First-principles data

| Crystal | Symmetry | Case | experimental value | Functional | Remark | Result |
|---|---|---|---|---|---|---|
| wurtzite gallium mononitride | - | ε_biax = +3% in the (10-10) plane | - | WC | - | energy difference ΔE with respect to the unstrained lattice 23.71 meV per atom; average in-plane stress (σ_xx + σ_yy)/2 (tensile > 0) 10.49 GPa |
| YO2 | C2/m, no. 12 | in the LuO2 lattice | - | DD-r²SCANH | - | theoretical energy band gap 7.02 eV |
| Y2AgAuS4 | Pm | - | - | HISS | - | theoretical energy band gap 2.76 eV |
| epsilon-Au3In | - | ε_biax = +1.5% in the (001) plane | - | HSE12s | - | density of states N(E) averaged over approximately E_F ± 0.2 eV 0.275 states/eV per atom; average in-plane stress (σ_xx + σ_yy)/2 (tensile > 0) 1.984 GPa |
| Ti3NbZn2 | P4/mmm, no. 123 | - | - | DFT-LDA | doubtful: it includes the strain energy of another functional's geometry | formation energy from the elements -0.13 eV atom⁻¹ |
| HfSc5Ru4Ga2 | I4/mmm, no. 139 | - | - | r²SCAN+D3(BJ) | - | theoretical energy band gap 0.00 eV |
| Ta2NbSe6H3 | Cm, no. 8 | - | - | r²SCAN+rVV10 | - | reciprocal of the direction-averaged inverse hole effective mass 0.888 m₀ |
| ZrTiAu | I4mm, no. 107 | - | - | DFT (PBEsol) | - | bulk modulus 139 GPa |
| Y3Cu2Ag | P4/mmm, no. 123 | - | - | PET-MAD-S 1.6 (machine-learned potential) | - | isotropic shear modulus μ (Hill approximation) 30.78 GPa; Hill-averaged Young's modulus 80.41 GPa; stiffness matrix element C11 109.1 GPa; stiffness matrix element C12 48.01 GPa; stiffness matrix element C13 49.96 GPa; stiffness matrix element C33 107.9 GPa |
| MoCuAl4 | P4/mmm | - | - | DFT (PBEsol) | - | stiffness matrix element C33 158.7 GPa; stiffness matrix element C44 54.68 GPa; direction-averaged ω_p 4.438 eV; intraband plasma frequency ω_p (E ∥ ab) 4.409 eV; unscreened plasma frequency along c 4.495 eV; ⟨ρλ⟩ (orientational average) 14.80 10⁻¹⁶ Ω m² |
| RhPdZnAl | P4mm, no. 99 | - | - | DFT (PBEsol) | - | average volume per atom 13.5 Å^3/atom |
| In3Ga3AlP7 | R3m | - | - | r2SCAN meta-GGA | - | length of lattice vector a 3.992 Å; lattice parameter c 68.75 Å; crystal density 4.186 g cm⁻³; average distance from each atom to its closest neighbor 2.400 Å |
| NaCuZnSnSe4 | I-4, no. 82 | - | - | HSE06 hybrid DFT | - | electron effective mass 0.15 m₀ |
| KNaSrSn | F-43m | - | - | r2SCAN meta-GGA | - | average volume per atom 33.3 Å^3/atom |
| SrFe2C2 | I4/mmm | - | - | DFT (PBEsol) | - | stiffness matrix element C33 184.5 GPa; stiffness matrix element C44 43.45 GPa; ν_VRH 0.251; longitudinal wave velocity of the polycrystalline aggregate 6.368 km s⁻¹; isotropic aggregate V_S 3.672 km s⁻¹; Debye temperature from elastic constants 524.4 K |
| ZrTi2AlB | P4/mmm, no. 123 | - | - | PET-MAD-S 1.6 (machine-learned potential) | - | isotropic shear modulus μ (Hill approximation) 85.41 GPa; Hill-averaged Young's modulus 208.0 GPa; stiffness matrix element C11 277.8 GPa; stiffness matrix element C12 47.91 GPa; stiffness matrix element C13 38.11 GPa; stiffness matrix element C33 302.2 GPa |
| HfVPtS6 | P3m1, no. 156 | in the HfNbPtS6 lattice | - | r2SCAN meta-GGA | - | density of states N(E) averaged over approximately E_F ± 0.2 eV 0.267 states/eV per atom; spin polarization near E_F 81.17 %; maximum local spin moment 1.317 μB |
| BaCaMg | Imma, no. 74 | - | - | vdW-DF2 | - | average volume per atom 42.4 Å^3/atom |
| SrCaMgTeO6 | Cm, no. 8 | - | - | AM05 | - | average volume per atom 12.2 Å^3/atom |
| La6MoO12 | R-3, no. 148 | external pressure of 4 GPa | - | HSE06 hybrid DFT | - | theoretical energy band gap 3.69 eV |
| ordered GeS0.5Te0.5 | Cm, no. 8 | ε_biax = +1% in the (001) plane | - | DFT (PBEsol) | - | length of lattice vector a 7.201 Å; lattice parameter b 4.021 Å; lattice parameter c 6.762 Å; crystal density 5.492 g cm⁻³; average distance from each atom to its closest neighbor 2.584 Å; min. Te–1NN distance 2.791 Å |
| V6Mo3ZnSn2 | Immm, no. 71 | - | - | DFT (PBEsol) | without LO-TO splitting | ω_max(Γ) 275 1/cm |
| LaAlWO6 | P312, no. 149 | - | - | AM05 | - | electron effective mass 1.17 m₀ |
| InAlO3 | R-3 | - | - | DFT (PBEsol) | - | bulk modulus 198 GPa |
| Cu2InAlSe3S | P1, no. 1 | - | - | DFT-LDA | - | average volume per atom 21.3 Å^3/atom |
| La3AlC | Pm-3m, no. 221 | - | - | DFT (PBEsol) | - | density of states N(E) averaged over approximately E_F ± 0.2 eV 0.809 states/eV per atom |
| L21 MnCo2Sn | - | - | - | r2SCAN meta-GGA | - | lowest zone-center optical phonon frequency (negative if imaginary) 208.8 1/cm |
| InGaAl3P5 | R3m, no. 160 | - | - | PET-MAD-S 1.6 (machine-learned potential) | - | lowest zone-center optical phonon frequency (negative if imaginary) 51.20 1/cm; direction-averaged lattice contribution to the thermal conductivity at 300 K 34.98 W/m·K; κ_lat ⊥ c at 300 K 44.60 W/m·K; c-axis lattice thermal conductivity at 300 K 15.74 W/m·K; lattice thermal conductivity (κ_xx + κ_yy + κ_zz)/3 at 300 K with one isotope per element 35.41 W/m·K |
| HgTe | P3221 | - | HgTe (F-43m): band gap = 0 eV (a semimetal, at an unstated temperature) | MS-B86bl | doubtful: it relaxed to a cell whose proportions differ from the given one's by over 8% | theoretical energy band gap 1.63 eV |
| Mg3Pt2Au | P4/mmm, no. 123 | ε_biax = -1.5% in the (110) plane | - | r2SCAN meta-GGA | without LO-TO splitting | ω_max(Γ) 327 1/cm |
| In2AsN | P4/mmm, no. 123 | - | - | DFT (PBEsol) | without LO-TO splitting | ω_max(Γ) 256 1/cm |
| Zr2Cd | P63/mmc, no. 194 | - | - | DFT (PBEsol) | doubtful | lowest zone-center optical phonon frequency (negative if imaginary) 40.33 1/cm |